crystal	space group	functional	cell volume per atom [Å3/atom]	measured
LiY₃Ir₂I₂	R3̄m	r2SCAN+rVV10	25.9	-
cuprite (dicopper oxide)	-	DFT-r2SCAN	12.8	volume = 12.96 Å³/atom (diffraction)
Hf₂Ti₂Cu₃	P6/mmm	DFT-r2SCAN	15.6	-
Li₅Sn	P6/mmm	DFT-r2SCAN	18.2	-
Zn2Ga2Te3Cl4	P1	r2SCAN+rVV10	29.1	-
CaYPS	P4/mmm	DFT-HSE06	22.9	-
bismuth monotelluride	P3̄m1	r2SCAN+rVV10	34.9	volume = 33.94 Å³/atom (diffraction)
Li5Pt3Sb3	R3m	DFT-r2SCAN	17.6	-